Calculated properties

[SevenNet-l3i5 (machine-learned potential)] CHf3N2 (Immm) (remark: without LO-TO splitting): highest zone-center phonon = 616 cm⁻¹
[PBEsol0] CrKS7Sb2 (C2): largest spin moment on one atom = 2.950 μB
[PBE] ScAlN2 (R3m): volume = 12.6 Å³ per atom
[r²SCAN] C2SiTa (P3m1), substitutional arsenic impurity at the carbon site (next to 4 Ta), substituted fraction x = 1/16 (remark: doubtful: it includes the strain energy of another functional's geometry): substitution energy = 1.98 eV
[PBE0@PBE] (001)-oriented rock-salt ClK surface, 9.4 Å thick layer: ionization energy = 7.65 eV; vs experiment: ClK (Fm-3m): ionisation energy 8.6 eV (slow-electron absorption)
[LDA] CuMn2Sn (Ama2): density of states within about 0.2 eV of the Fermi level = 0.909 states/eV per atom, spin polarisation near the Fermi level = 11.17 %, largest spin moment on one atom = 2.334 μB
[LDA] (100)-oriented ordered Sn0.25Si0.75 surface (P2/m), H-terminated 11.4 Å slab: electron affinity = 4.12 eV
[PBEsol] CaTe4Y2 (P2/m): lattice constant a = 7.419 Å, lattice constant b = 4.336 Å, lattice constant c = 7.610 Å, density = 5.193 g/cm³, mean distance to the nearest neighbour = 3.035 Å, β of the conventional cell = 108.0 °
[PBEsol] monoclinic KO3Cl (P21/m), Se substituting for Cl, 1 in 8: substitution energy = -1.09 eV
[PET-MAD-S 1.6+D3(BJ) (machine-learned potential)] Mg3CdSSeTe2 (Pmm2): shear modulus (Hill average) = 15.07 GPa, Young's modulus (Hill average) = 40.66 GPa, highest zone-centre vibration of the computed cell = 338.3 cm⁻¹, energy of mixing from Cd4SSeTe2 and Mg4SSeTe2 in the Pmm2 structure = 4.070 meV/atom
[PET-OMat-S (machine-learned potential)] ordered W0.25Mo0.75Te2 (Imm2), neutral vacancy on the tellurium sublattice (site 1 of 4), 24-atom cell, μi = μi(pure element) (remark: doubtful: it includes the strain energy of another functional's geometry): formation energy = 2.69 eV
[LDA] In4Te3 (R-3m), (10-11) surface, 11.1 Å film (remark: doubtful): density of states within about 0.2 eV of the Fermi level = 0.330 states/eV per atom